Simulation summary

[the Wannier-Mott model (on r2SCAN's masses and permittivity)] orthorhombic lithium gallium sulfide (LiGaS2) (Pna21) (remark: by the Wannier-Mott model): calculated exciton binding energy Eb accounted for in the optical band gap = 0.16 eV
[r²SCAN] Cs2SrBr2Cl2 (I212121): ε_elec from r2SCAN = 2.71
[GGA-PBE] cubic ZrPb3 intermetallic (Pm-3m): enthalpy of formation = 0.1 eV per atom
[GGA-PBE] hexagonal Ti2B2C (P63/mmc): bulk modulus B = 247 GPa
[GGA-PBE] orthorhombic potassium tantalum sulfide (K3TaS4) (Cmc21): cell volume per atom = 31 Å³ per atom; vs experiment: K3TaS4 (Pnma): volume = 29.71 Å³/atom (293 K, diffraction)
[r2SCAN, on the structure from r2SCAN] chalcopyrite ZnSiAs2 (I-42d): r2SCAN electronic dielectric constant ε∞ = 11.02; vs experiment: electronic permittivity = 10.475 (along c)
[r2SCAN+rVV10] tetragonal ordered Cs0.5Li1.5HgS2 (I-4m2): enthalpy of formation = -1.0 eV per atom
[r²SCAN] orthorhombic niobium oxide (Nb4O5) (Cmmm): cell volume per atom = 12 Å³ per atom; vs experiment: Nb4O5 (P42/nmc): volume = 11.83 Å³/atom (diffraction)
[r²SCAN] rhombohedral MnIr5Zn3Sn intermetallic (R3m): shear modulus = 94 GPa, Young's modulus (Y) = 248 GPa
[r²SCAN] Li4Ti5V6S24 (R-3): cell volume per atom = 19 Å³ per atom
[r2SCAN+rVV10] OsSBr7 (P1): maximum on-site magnetic moment = 1.42 μB, saturation magnetization = 0.00 T, energy by which FM order is favored over the best competing order = -46 meV per magnetic atom
[r²SCAN] rhombohedral nickel platinum fluoride (NiPtF6) (R-3): cell volume per atom = 12 Å³ per atom; vs experiment: volume = 12.00 Å³/atom (diffraction)